Simulation summary

Formula, Symmetry, System, Theory, Volume [Å³/atom], expt.
B2AsSb, R3m, +1.5% strain applied along the [1-100] axis, DFT-LDA, 15, -
Hf2WGa3, R-3m, -, r²SCAN+SOC, 17, -
Tl2ZnGeS4, I-42m, -, AM05, 23, -
Zr2Ta2CN, P2/m, -, GGA-PBEsol, 15, -
10H-SiC, P3m1, at 8 GPa, OFR2, 10, SiC (P3m1) at ambient pressure: volume 10.34 Å³/atom (diffraction)
CuAg3Ge2Se2Te4, P1, -, PET-OMat-S (machine-learned potential), 29, -
CsLi2SbBr6, R-3, -, DFT-LDA, 33, -
As2S3, Pnma, -, HSE06+D3(BJ), 20, As2S3 (P21/c): volume 23.14 Å³/atom (diffraction)
CuGa2AsS2, I-4m2, -2% uniaxial strain along [100], HISS, 20, -
Ga2Al2PBi3, Amm2, -, GGA-PBEsol, 29, -
TiMo2Sb, P42/mmc, -, SevenNet-0 (machine-learned potential), 17, -
silver zinc lead telluride (Ag2ZnPbTe4), I-42m, at 1 GPa, r²SCAN+SOC, 32, -